{"compound": "wurtzite BP", "space_group": "P63mc", "method": "HSE03", "computed direct gap Eg,dir [eV]": 3.432, "experiment": "BP (F-43m): smallest direct gap = 4.25 eV (film, photo- and electroreflectance)"}
{"compound": "GaScN2", "space_group": "P3m1", "method": "PBEsol", "remark": "without LO-TO splitting", "ω_max(Γ) [cm^-1]": 675}
{"compound": "GaAl3N4", "space_group": "I-42m", "system": "-3% biaxial strain in the (100) plane", "method": "PBE", "remark": "doubtful", "hole effective mass (harmonic mean over directions) [m_e]": 0.631}
{"compound": "lithium hydrogen difluoride", "space_group": "I4/mcm", "method": "revPBE", "computed E_gap [eV]": 7.65}
{"compound": "w-aluminum nitride", "system": "uniaxially strained by -0.75% along [11-20]", "method": "PBEsol", "longitudinal acoustic velocity (polycrystalline average) [km s⁻¹]": 10.57, "transverse sound velocity vt of the polycrystalline aggregate [km s⁻¹]": 6.056, "elastic-constant Debye temperature TD [K]": 916.5, "experiment": "unstrained AlN (hexagonal, P63mc): Debye temperature = 903 K (from elastic constants, from single-crystal elastic constants); unstrained AlN (wurtzite, P63mc): longitudinal speed of sound = 10.127 km/s, transverse speed of sound = 6333 m/s, or 6.333 km/s"}
{"compound": "L21 MgNi2Sn", "method": "PBEsol", "compression modulus [GPa]": 130}
{"compound": "HfNbC2", "space_group": "I41/amd", "method": "PET-OMAD-S (machine-learned potential)", "elastic modulus C44 [GPa]": 117.1, "Poisson's ratio νH in the Hill approximation": 0.244, "longitudinal acoustic velocity (polycrystalline average) [km s⁻¹]": 6.587, "transverse sound velocity vt of the polycrystalline aggregate [km s⁻¹]": 3.830, "elastic-constant Debye temperature TD [K]": 559.5}
{"compound": "wurtzite indium(III) nitride", "space_group": "P63mc", "system": "at 20 gigapascals", "method": "HSE06+D3(BJ)", "computed E_gap [eV]": 1.20, "experiment": "InN (wurtzite, P63mc) at ambient pressure: band gap = 0.7 eV (298 K, approximate)"}
{"compound": "InGaAsP3", "space_group": "P3m1", "method": "LAK", "remark": "doubtful: it includes the strain energy of another functional's geometry", "formation enthalpy [eV/atom]": -0.12}
{"compound": "α-quartz silicon dioxide", "space_group": "P3121", "system": "(0001) plane strained biaxially by +2%, remaining dimensions unchanged", "method": "PET-OMat-S (machine-learned potential)", "energy relative to the unstrained structure [meV per atom]": 3.060, "average in-plane stress (tensile positive) [GPa]": 1.752}
{"compound": "IrHg2", "space_group": "P4/mmm", "method": "PET-OMAD-S (machine-learned potential)", "volume per atom [Å³ per atom]": 20.9}
{"compound": "Zr2N2S", "space_group": "P-3m1", "method": "PBEsol", "electron band mass [m_e]": 0.42}
{"compound": "BeZnS2", "space_group": "P-4m2", "method": "SCAN", "remark": "without LO-TO splitting", "ω_max(Γ) [cm^-1]": 567}
{"compound": "W2RuCu", "space_group": "I4/mmm", "method": "PBEsol", "density of states N(E) averaged over approximately EF ± 0.2 eV [states/eV per atom]": 0.816, "Fermi-surface average of vF [10⁵ m/s]": 3.406, "G_VRH [GPa]": 99.56, "E_VRH [GPa]": 268.0, "elastic modulus C11 [GPa]": 349.6, "elastic modulus C12 [GPa]": 299.3}
{"compound": "hcp zirconium", "method": "PBEsol", "remark": "without LO-TO splitting", "ω_max(Γ) [cm^-1]": 162}
{"compound": "Ta2RuAl", "space_group": "I4/mmm", "method": "PBE", "density of states N(E) averaged over approximately EF ± 0.2 eV [states/eV per atom]": 0.953, "Fermi-surface average of vF [10⁵ m/s]": 4.079}